Calculated properties

- MoRu (space group P3̄m1): r²SCAN ΔH_f 0.14 eV per atom
- Mo₁₆Ga₅Al₇B₁₆ (space group Cmm2): r²SCAN net magnetization 0.00 μB per atom
- (0001)-oriented TaAsS₂ surface (space group P3̄m1): r²SCAN workfunction 5.98 eV
- (001)-oriented Mo₃SiB₂ surface (space group I4̄m2): r²SCAN specific surface energy 2.24 J/m2
- VTe (vanadium monotelluride) (space group P4/nmm): HSE06 theoretical VBM–CBM gap 0.43 eV
- Li₃InV₂O₈ (space group R3): r²SCAN crystal density 3.35 g/cm^3, atomization energy per atom 5.20 eV per atom
- Zr₂Ga₅Te₂ (space group I4/mmm): r²SCAN+rVV10 theoretical VBM–CBM gap 0.00 eV
- ZrGe₂ (zirconium digermanide) (space group Fddd): r²SCAN atomic volume 18.1 A^3/atom [observed: ZrGe2 (Cmcm): volume = 17.78 Å³/atom (diffraction)]
- Zn15Hf16GeO48 (space group R3), (01-12) surface: r²SCAN (remark: may be polar) specific surface energy 1.40 J/m2
- NaCu2Ta4O12 (space group Immm): r²SCAN (remark: the magnetic order is undecided) energy by which FM order is favored over the best competing order 1 meV per magnetic atom
- Zr₄Mn₃Fe₃Co₂ (space group Amm2): r²SCAN shear modulus 74 GPa, Young's modulus of elasticity 187 GPa
- La3Sb2Se3 (space group P4/nmm): r²SCAN formation energy with respect to competing phases 34 meV per atom, density of states at the Fermi energy 0.25 per eV per atom
- (0001)-oriented Ba₁₀V₆O₂₅ surface (space group P6̄): r²SCAN specific surface energy 0.53 J/m2
- MgHf₆N₃S₆ (space group P3̄1m): OFR2 ΔH_f -1.71 eV per atom
- K2InNbO5 (space group Ima2): r²SCAN atomic volume 16.2 A^3/atom
- CsAsS₂ (space group C2/m): r²SCAN+rVV10 crystal density 3.18 g/cm^3, formation energy with respect to competing phases 91 meV per atom, atomization energy per atom 3.23 eV per atom
- Fe₅Co₆Al (space group Immm): r²SCAN atomic volume 11.4 A^3/atom
- Li₄MgZr₃N₆ (space group P3): r²SCAN ΔH_f -1.31 eV per atom
- (103)-oriented LiNiAl₂ surface (space group P4/mmm), NM calculation: r²SCAN specific surface energy 1.27 J/m2
- Si₂(CN₂)₃ (space group R3̄c): a calculation of effective masses (r²SCAN on HSE06's structure, without spin-orbit coupling) VB1–VB2 splitting at the VBM 0.53 eV
- CsGdO₂ (space group P6₃/mmc): r²SCAN maximum magnetic moment on an individual atom 6.87 μB, saturation magnetisation μ_0M_s 0.00 T, energy by which FM order is favored over the best competing order -4 meV per magnetic atom
- Ni3Ir3B5 (space group Cmcm): r²SCAN theoretical VBM–CBM gap 0.00 eV
- LiCd₂GaO₄ (space group Pc): HSE06 theoretical VBM–CBM gap 2.71 eV
- RhSn₁₂Ge₃O₃₁Cl (space group Fmm2): HSE06 bandgap calculated with spin–orbit coupling (SOC) 1.78 eV, crystal density 6.76 g/cm^3, formation energy with respect to competing phases 85 meV per atom
- NiCu₂ (space group Immm): RPBE ΔE_H* − ΔE_OH* from RPBE -0.60 eV
- Nb₂InN (space group P3̄m1): r²SCAN crystal density 8.21 g/cm^3, formation energy with respect to competing phases 169 meV per atom, atomization energy per atom 5.63 eV per atom, density of states at the Fermi energy 0.54 per eV per atom
- Ca₃CrN₃ (space group P6₃/m): HSE06 theoretical VBM–CBM gap 0.00 eV
- Sr₅LaSn₄O₁₄ (space group Cm): r²SCAN+rVV10 atomic volume 14.5 A^3/atom
- BaSrAlSbO6 (space group F-43m): r²SCAN theoretical VBM–CBM gap 2.69 eV
- (0001)-oriented Na₂BaO₂ surface (space group P3̄m1): HSE06, as a correction to r²SCAN (remark: edges about 0.4 eV deeper on a face of like energy) HSE06 ionization potential of the most stable surface 3.47 eV, HSE06 electron affinity -0.76 eV
- CdIn₄P₄S (space group R3m): HSE06+D3 atomic volume 24.7 A^3/atom
- ordered Ga₀.₂₅Al₀.₇₅Te (space group P3m1): r²SCAN+rVV10 shear modulus 16 GPa, Young's modulus of elasticity 40 GPa